DFT results

Zr2Te(10-10) (space group P6_3/mmc, hexagonal) by r2SCAN => specific surface energy 1.22 J m-2
Rh5Sc3B2 (space group P4/mbm, tetragonal) by r2SCAN => computed VBM–CBM gap 0.00 eV
MgAl2GeN4 (space group Pmn21) by HSE06 => mean atomic volume 11.0 Å³/atom
Fe7Al3 (space group C2/m), (510) surface by r2SCAN => r²SCAN ΔE_ads(O) -1.036 eV
ordered Hg0.4Cd0.4Zn0.2Te (space group I-4m2, tetragonal) by r2SCAN => density ρ 6.50 g/cm3, ΔE vs. competing phases 11 meV atom⁻¹, E_coh 2.00 eV atom⁻¹
AlZn2AgO4(101) (space group I-42m, tetragonal) by r2SCAN => VBM depth below vacuum 5.80 eV
HgCu2GeTe3Se (space group Cm, monoclinic) by r2SCAN+rVV10 => shear modulus μ 23 GPa, tensile modulus 60 GPa
CuHo2KSe4 (space group Cmcm, orthorhombic) by the Hubbard-I limit (on PBEsol, with multiplets scaled to measurement) => valency of the f-element ion within the Hubbard-I approximation 3, VB → f electron transfer energy in the Hubbard-I limit 3.3 eV
YHfB4 (space group Pmmm) by r2SCAN => density ρ 7.84 g/cm3, ΔE vs. competing phases 39 meV atom⁻¹, E_coh 6.70 eV atom⁻¹, DOS at the Fermi level 0.19 per eV per atom
Ni4Ga3Ge (space group R3) by PBEsol => shear modulus μ 74 GPa, tensile modulus 194 GPa
CuRh3Ti2 (space group P4/mmm, tetragonal) by r2SCAN => density ρ 9.25 g/cm3, ΔE vs. competing phases 24 meV atom⁻¹, E_coh 5.63 eV atom⁻¹, DOS at the Fermi level 0.40 per eV per atom
lautite (CuAsS) (space group Pnma) by r2SCAN => mean atomic volume 19.2 Å³/atom [experiment: volume = 19.35 Å³/atom (298 K, diffraction)]